MnRh2Al in Fm-3m was studied in HISS, where its net spin moment equals 1.22 μB per atom.
Within HSE, Al2CuIrMo2 in F222 is found to have a theoretical band-gap energy of 0.00 eV.
Within r²SCAN, AlGaIn2Se4 in C2 (+1.5% isotropic strain within the (001) plane) is found to have a volume per atom of 28.5 Å³/atom.
Within r²SCAN, Mg5S2SeTe2 in Cm is found to have a largest normal-mode wavenumber at the simulation cell's Brillouin-zone center of 348.7 cm⁻¹.
Bi2SnAu2 in P21/m was studied in HSE, where its density of states within about 0.4 eV of the Fermi energy equals 0.355 states/eV per atom.
Within GFN1-xTB (tight binding), rock-salt InN in Fm-3m (-0.5% uniaxial strain along [111]) is found to have a total energy per atom referenced to zero strain of 0.121 meV per atom and a uniaxial tensile stress (negative in compression) of -0.663 GPa.
Within GGA-PBEsol, GaPtLaAl2 in I4mm is found to have a c33 of 167.7 GPa, a c44 of 49.54 GPa, a direction-averaged Drude plasma frequency of 4.195 eV, an in-plane Drude plasma frequency of 4.542 eV, a c-axis Drude plasma frequency of 3.394 eV and a product of resistivity and electron mean free path, averaged over directions of 15.31 10⁻¹⁶ Ω m².
Within r²SCAN+D3(BJ), HfTiSe2Te2 in P2/m (-1% uniaxial strain along [010]) is found to have a theoretical band-gap energy of 0.00 eV.
LuAg2In in Fm-3m was studied in SCAN, where its theoretical band-gap energy equals 0.00 eV.
VGeSb in I4mm was studied in GGA-PBEsol, where its Debye temperature ΘD from the average sound velocity equals 409.8 K.
Experimentally, ZnSiO3 (C2/c) has a volume of 11.05 Å³/atom (diffraction). ZnSiO3 (zinc metasilicate) in R32 was studied in PET-OMAD-S (machine-learned potential), where its volume per atom equals 8.9 Å³/atom.
As measured, HfB2 (P6/mmm) has a = 3.141 Å (hexagonal) and a density of 11.2 g/cm³ (AlB2 type, X-ray density). AlB2-type HfB2 in P6/mmm was studied in r²SCAN, where its unit-cell parameter a equals 3.135 Å, its c-axis length equals 3.482 Å, its calculated density equals 11.21 g/cc, its ⟨dNN⟩ equals 2.044 Å and its average distance from B to its 3 nearest neighbors equals 1.810 Å.
Mg2Sr3BaSb4 in Cm was studied in HSE, where its volume per atom equals 35.5 Å³/atom.
ZnRu4La2Ge3 in P-4m2 was studied in MACE-MPA-0 (machine-learned potential), where its formation energy per atom equals -0.50 eV atom⁻¹.
Within r²SCAN+D3(BJ), PbBrI in R-3m (-1% isotropic strain within the (0001) plane) is found to have a lowest zone-center optical phonon frequency (negative if imaginary) of 15.58 cm⁻¹.
V2TiCaO8 in I-4m2 was studied in GGA-PBEsol, where its c13 equals 94.37 GPa, its c33 equals 338.9 GPa, its c44 equals 20.07 GPa, its Poisson's ratio (Voigt–Reuss–Hill average) equals 0.372, its vL (polycrystal) equals 7.316 km/s and its isotropic aggregate VS equals 3.303 km/s.